First-principles data

| Formula | Symmetry | Case | Functional | Remark | Result | experiment |
|---|---|---|---|---|---|---|
| orthorhombic RuCo3Ni2 | No. 38 | - | r2SCAN | - | net magnetization 1.3 μB/atom | - |
| monoclinic Mg2ZrCrN4 | No. 10 | - | rVV10 | - | electronic DOS in a window of about ±0.2 eV centered on the Fermi energy 0.318 states/eV per atom; spin polarisation near the Fermi level 99.63 %; largest atomic spin magnetic moment 2.096 Bohr magnetons | - |
| Ti2NbAl9 | C2/m | +1% biaxial strain in the (001) plane | PBEsol | - | cell volume per atom 16 A^3/atom | - |
| tetragonal SnO | No. 87 | - | r2SCAN+rVV10 | - | cell volume per atom 21 A^3/atom | SnO (P4/nmm): volume = 17.48 Å³/atom (diffraction) |
| tetragonal K2HfTaO6 | No. 123 | - | MS-PBEl | - | electronic DOS in a window of about ±0.2 eV centered on the Fermi energy 0.546 states/eV per atom | - |
| triclinic Nb3VAu2 | No. 2 | - | r2SCAN | - | cell volume per atom 17 A^3/atom | - |
| Mg6Rh4ZnCdSi4 | Cm | - | r2SCAN | - | formation energy -0.6 eV per atom | - |
| monoclinic MgTi2N | No. 12 | - | PET-OMat-S (machine-learned potential) | doubtful | cell volume per atom 15 A^3/atom | - |
| tetragonal Pb4SnS3Se2 | No. 139 | -1% uniaxial strain along [110] | HSE06 | - | mean ε_trans 0.102 % | - |
| Ca2RhO4 | I4/mmm | - | r2SCAN | doubtful: two programs disagree under PBEsol | unit cell dimension a 3.822 angstrom; mean bond length between the Rh site and its 6 nearest neighbours 1.949 angstrom | - |
| Na2MnSnO4 | P2/m | spins ferromagnetic | r2SCAN | - | unit cell dimension a 5.535 angstrom; length of lattice vector b 3.176 angstrom; lattice parameter c 5.689 angstrom; density 4.980 g/cc; mean nearest-neighbor separation 2.175 angstrom; interaxial angle β in the conventional cell 109.0 deg | - |
| orthorhombic Cu2ZnTiS2Se2 | No. 42 | - | r2SCAN | - | cell volume per atom 20 A^3/atom | - |
| orthorhombic Hg3MgS4 | No. 38 | +1.2% shear strain between [001] and [010] | r2SCAN | - | E_strained − E_unstrained 0.270 meV atom⁻¹; σ_shear 0.286 GPa | - |
| L12 CoPt3 | - | +1% uniaxial strain along [001] | PBEsol | - | orbital moment of the most magnetic element 0.056 Bohr magnetons; E_strained − E_unstrained 1.004 meV atom⁻¹; uniaxial stress σ (positive in tension) 2.282 GPa | - |
| FeRhNi4 | Amm2 | - | PBEsol | - | R(589 nm) 71.26 %; refractive index n (λ = 589 nm) 2.850; k at 589 nm 4.984; refractive index n (λ = 193 nm) 1.150; k at 193 nm 1.924 | - |
| rokühnite (H4FeO2Cl2) | - | -1.5% uniaxial strain along [001] | vdW-DF-cx | doubtful | E_strained − E_unstrained 0.306 meV atom⁻¹ | - |
| monoclinic Ti4Co2CuIn4 | No. 10 | - | SevenNet-l3i5 (machine-learned potential) | without LO-TO splitting | top zone-centre optical mode 260 cm-1 | - |
| orthorhombic CdHgZn2Te4 | No. 39 | Cm order with 62% unlike pairs | r2SCAN | - | orientationally averaged effective hole mass (harmonic average) 0.183 m0; E − E(Pm order, 46% unlike pairs) -2.162 meV atom⁻¹ | - |
| monoclinic Cu4ZnHgSn2Se6Te2 | No. 8 | +3% uniaxial strain along [010] | PBEsol | - | E_strained − E_unstrained 3.745 meV atom⁻¹; uniaxial stress σ (positive in tension) 1.663 GPa | - |
| cubic NbCu7 | No. 225 | - | r2SCAN | - | electronic DOS in a window of about ±0.2 eV centered on the Fermi energy 0.428 states/eV per atom; spin polarisation near the Fermi level 37.46 %; largest atomic spin magnetic moment 0.943 Bohr magnetons | - |
| SrSbAsO6 | P-31m | - | PBEsol | - | aggregate compressional wave velocity V_P 5.852 km/s; transverse elastic wave velocity in the polycrystal 3.184 km/s; Debye temperature derived from elastic moduli 443.2 K | - |
| 2H-YCuO2 | P63/mmc | +2.4% biaxial strain in the (10-10) plane | DD-RSH-CAM | - | computed E_g^dir 5.128 eV | - |
| MnCoNi2 | Pmmm | - | r2SCAN+rVV10 | - | electronic DOS in a window of about ±0.4 eV centered on the Fermi energy 0.876 states/eV per atom; largest atomic spin magnetic moment 3.492 Bohr magnetons | - |
| hexagonal Y3PdIn5 | No. 189 | +0.75% uniaxial strain along [1-100] | r2SCAN | - | mean ε_trans -0.207 % | - |